Computed values

formula, space group, system, experiment, functional, remark, volume [Å³/atom]
HgCl2, "Pnma, orthorhombic", +4.5% isotropic strain within the (100) plane, unstrained HgCl2 (Pnma): volume 27.37 Å³/atom (diffraction), r2SCAN+D3(BJ), doubtful: two programs disagree under rev-vdW-DF2, 28.4
Pb3SnHgSe5, "R3m, rhombohedral", -, -, HSE06 hybrid DFT, -, 27.6
Ba5Bi2OSe, "P4/mmm, tetragonal", -, -, HSE06 hybrid DFT, -, 37.9
Cd4Hg2SeSTe4, "C222, orthorhombic", +1% isotropic strain within the (001) plane, -, Stillinger-Weber (force field), -, 31.5
Cd5Be3S7Te, Cm, -2% uniaxial strain along [010], -, MACE-MPA-0 (machine-learned potential), -, 21.9
IrPtAg2Al4, "P4mm, tetragonal", -, -, SevenNet-l3i5 (machine-learned potential), -, 15.5
LiAlSe2, "I-42d, tetragonal", -, -, DFT (PBEsol), -, 23.1
Ru2Hf2C3, C2/m, +0.75% uniaxial strain along [001], -, SevenNet-l3i5 (machine-learned potential), -, 12.6
MoCo, "Pmma, orthorhombic", -, -, SCAN+rVV10, -, 12.5
LaBi, "P4/mmm, tetragonal", -, -, PBEsol+D3, -, 30.0
YTlB2O6, R-3, -, -, MACE-MPA-0+D3(BJ) (machine-learned potential), -, 11.9
ZrMnZn3Hg, R3m, +0.8% uniaxial strain along [0001], -, r2SCAN meta-GGA, doubtful, 16.8
CsIBr6, "R-3, rhombohedral", -, -, DFT-LDA, -, 31.4
β-PbO, "Pbcm, orthorhombic", +1.6% axial strain in the [001] direction, unstrained PbO (Pbcm): volume 19.30 Å³/atom (diffraction), PET-OMAD-S+D3(BJ) (machine-learned potential), -, 17.7
HoSb2O4Cl, "P4/mmm, tetragonal", -, -, r2SCAN meta-GGA, -, 15.5
AlPSnS, "P3m1, trigonal", -, -, HSE06+D3, -, 24.7
delta-GaSe, -, -2.4% axial strain in the [1-100] direction, unstrained GaSe (P63mc): volume 24.41 Å³/atom (diffraction), r2SCAN+D3(BJ), -, 24.2
InGeSb, Cm, -, -, HISS, -, 24.5
TiVMo2N2, "Amm2, orthorhombic", -, -, DFT (PBEsol), -, 11.6
V5CoSi2, "P-4m2, tetragonal", -, -, MS0, -, 12.3
Ga4Al2PSb5, P3m1, +2.25% uniaxial strain along [1-100], -, DFT (PBEsol), -, 27.5
Ti2CuAl, "P21/m, monoclinic", +2.4% axial strain in the [100] direction, -, r2SCAN meta-GGA, -, 15.3
Rb2PdPtO4, "Amm2, orthorhombic", -2.4% isotropic strain within the (100) plane, -, DFT (PBEsol), -, 20.5
InScGe2O7, C2, C2 order with 33% unlike pairs, -, MACE-MPA-0 (machine-learned potential), -, 13.1
VHfCN, R3m, -, -, r2SCAN meta-GGA, -, 10.4
Sn2Ge3SSe4, R3m, -1.2% biaxial strain in the (10-10) plane, -, HSE06 hybrid DFT, -, 24.1
BaInP, P63/mmc, -, -, DFT-LDA, -, 27.8
ordered Mg0.25Hg0.75Se0.75Te0.25, "Pmm2, orthorhombic", -, -, N12, -, 24.1
CTe2, P42/mnm, at 2 GPa, -, DFT-LDA, -, 26.8
In3Te2, "R-3m, rhombohedral", external pressure of 2 GPa, -, PET-MAD-S 1.6 (machine-learned potential), -, 29.1
ZrNb2MoB4, "R-3m, rhombohedral", -, -, r2SCAN meta-GGA, -, 12.4
TiCu2Al, "P4/mmm, tetragonal", "P4/mmm ordering, 67% unlike pairs", TiCu2Al (Fm-3m): volume 13.66 Å³/atom (diffraction), EAM (force field), -, 14.6